Computed values

Q: What does SevenNet-0 (machine-learned potential) give for rhombohedral Ag2 Br3 (R-3c)?
A: The volume per atom is 27 Å3/atom.

Q: What does SevenNet-0 (machine-learned potential) give for rhombohedral In1 N5 Sc3 Y1 (R3m)?
A: The volume per atom is 12 Å3/atom.

In experiments on La1 O4 Ta1 (Cmc21), the volume is 13.72 Å³/atom (diffraction).
Q: What does PET-OMAD-S (machine-learned potential) give for tetragonal La1 O4 Ta1 (P-4m2)?
A: The volume per atom is 13 Å3/atom.

As measured, unstrained Sn3 Ti5 (P63/mcm) has a volume of 19.13 Å³/atom (diffraction).
Q: What does PBE give for hexagonal Sn3 Ti5 (P6_3/mcm) (-2.4% biaxial strain parallel to (0001))?
A: The volume per atom is 19 Å3/atom.

Task: estimate the PBEsol result for monoclinic Hf3 N8 Ti5 (P2/m) (+3% biaxial strain parallel to (001)).
Answer: volume per atom 11 Å3/atom

Q: What does PBE give for monoclinic Cu5 Na3 O4 (Cm) (-2.4% biaxial strain parallel to (001))?
A: The volume per atom is 14 Å3/atom.

Task: estimate the PBEsol result for monoclinic C1 Ge1 Si2 (Cm) (+1% biaxial strain parallel to (010)).
Answer: volume per atom 15 Å3/atom

In the lab, PbSe (Fm-3m) shows a volume of 28.71 Å³/atom (diffraction).
Q: What does SevenNet-0 (machine-learned potential) give for rock-salt PbSe?
A: The volume per atom is 30 Å3/atom.

Task: estimate the LDA result for tetragonal Br1 Cl1 Ti1 (P4/nmm).
Answer: volume per atom 20 Å3/atom

Q: What does r2SCAN give for MgCd3Zn2O6 (P3m1)?
A: The volume per atom is 14 Å3/atom.

When unstrained FeF2 (P42/mnm) is measured, the volume is 12.16 Å³/atom (diffraction).
Task: estimate the SevenNet-0 (machine-learned potential) result for rutile FeF2 (P4_2/mnm) (+1% strain applied along the [001] axis).
Answer: volume per atom 13 Å3/atom

Task: estimate the PBEsol result for rhombohedral C2 Si1 Ti1 (R3m) (+3.6% strain applied along the [0001] axis).
Answer: volume per atom 12 Å3/atom